Calculated properties

At the PET-OMat-S (machine-learned potential) level, ordered Sn0.25Si0.75C [P3m1, No. 156] shows an atomic volume of 11.9 A^3/atom.
At the PBE level, Pb2ZrTiO6 [P4/mmm] shows an atomic volume of 13.6 A^3/atom.
At the PBE+U level, Rb2NiC2O6 [Fdd2, No. 43] shows an atomic volume of 16.5 A^3/atom.
At the EAM (force field) level, Fe2CoPt [Pmm2, No. 25] (+1.6% (001) biaxial strain) (remark: doubtful: it relaxed to a cell whose proportions differ from the given one's by over 8%) shows an atomic volume of 11.8 A^3/atom.
At the PET-OMat-S (machine-learned potential) level, NaCuCl2 [P4/mmm, No. 123] shows an atomic volume of 19.3 A^3/atom.
According to PBE, SiSn [Cm] (-2% biaxial strain in the (010) plane) has an atomic volume of 27.3 A^3/atom.
According to PBE, GaAlO3 [Cm, No. 8] (+1% (001) biaxial strain) has an atomic volume of 10.5 A^3/atom.
At the PBEsol level, vacancy-ordered double perovskite K2TiCl6 [Fm-3m] (+0.8% uniaxial strain along [110]) shows an atomic volume of 25.6 A^3/atom. Experiment gives unstrained K2TiCl6 (Fm-3m) a volume of 26.08 Å³/atom (diffraction).
At the PET-OMAD-S+D3(BJ) (machine-learned potential) level, wurtzite GaSb [P63mc] (-0.5% biaxial strain in the (0001) plane) shows an atomic volume of 27.2 A^3/atom.
At the GFN1-xTB (tight binding) level, TiSnSi8C10 [R3m, No. 160] shows an atomic volume of 11.5 A^3/atom.
According to MACE-MPA-0 (machine-learned potential), PdCd3 [Pm-3m, No. 221] has an atomic volume of 19.3 A^3/atom.
At the PBE+U level, YCrO3 [Pnma, No. 62] shows an atomic volume of 11.4 A^3/atom.
According to WC, TiSiO4 [F-43m] (at 4 GPa) has an atomic volume of 19.9 A^3/atom.
At the CHGNet 0.3.0 (machine-learned potential) level, Cu2GaAlO4 [Pnnm, No. 58] (-1.5% (001) biaxial strain) shows an atomic volume of 10.6 A^3/atom.
According to PET-OMat-S (machine-learned potential), CsLaSi4 [Pmmm] has an atomic volume of 28.5 A^3/atom.
According to PBEsol, Ta2NbW2C5 [C2/m] has an atomic volume of 10.7 A^3/atom.
At the PBEsol level, IrSTe [Cm, No. 8] shows an atomic volume of 20.1 A^3/atom.
At the PBEsol level, NdOCl [P4/nmm, No. 129] (+1.5% [100] uniaxial strain) shows an atomic volume of 17.6 A^3/atom. Measurements on unstrained NdOCl (P4/nmm) find a volume of 18.25 Å³/atom (diffraction).
At the LAK level, B2 ZrIr shows an atomic volume of 18.5 A^3/atom. As measured, it has a volume of 18.26 Å³/atom (diffraction).
At the r2SCAN level, Mg6BSi2 [P-62m, No. 189] shows an atomic volume of 17.6 A^3/atom.
According to PBEsol, Ag2Ge2O3 [R-3m] (at 4.5 GPa) has an atomic volume of 13.6 A^3/atom.
At the SevenNet-0 (machine-learned potential) level, cubic BaTiO3 [Pm-3m, No. 221] (-1.5% (110) biaxial strain) shows an atomic volume of 12.9 A^3/atom. When unstrained BaTiO3 (Pm-3m) is measured, the volume is 13.14 Å³/atom (298 K, diffraction).
According to PET-OMat-S (machine-learned potential), LiMgP [P4/nmm, No. 129] has an atomic volume of 16.0 A^3/atom.
At the CHGNet 0.3.0 (machine-learned potential) level, CsYMoWO8 [P3m1] shows an atomic volume of 22.8 A^3/atom.
At the LDA level, Zn2GeSiN4 [P21] shows an atomic volume of 10.5 A^3/atom.
According to PET-MAD-S 1.6 (machine-learned potential), Ga3Te2S [P3m1, No. 156] (P3m1 ordering, 33% unlike pairs) has an atomic volume of 22.7 A^3/atom.
At the PBEsol level, TiO2 [P6222] shows an atomic volume of 19.7 A^3/atom. As measured, TiO2 (P42/mnm) has a volume of 10.41 Å³/atom (diffraction).
According to r2SCAN, ordered W0.625Mo0.375 [P2, No. 3] (at 8 GPa) has an atomic volume of 15.5 A^3/atom.
At the PBE+U level, SrCaV2O6 [Cmcm] shows an atomic volume of 11.6 A^3/atom.
According to PBEsol, anti-CdI2-type Ti2O [P-3m1] (+1% biaxial strain in the (0001) plane) has an atomic volume of 12.1 A^3/atom.
At the PET-OMat-S (machine-learned potential) level, Pt4S3Se3Te2 [Pm, No. 6] (remark: doubtful: it relaxed to a cell whose proportions differ from the given one's by over 8%) shows an atomic volume of 23.8 A^3/atom.
At the r2SCAN level, Na2PbClF6 [Fm-3m, No. 225] shows an atomic volume of 20.9 A^3/atom.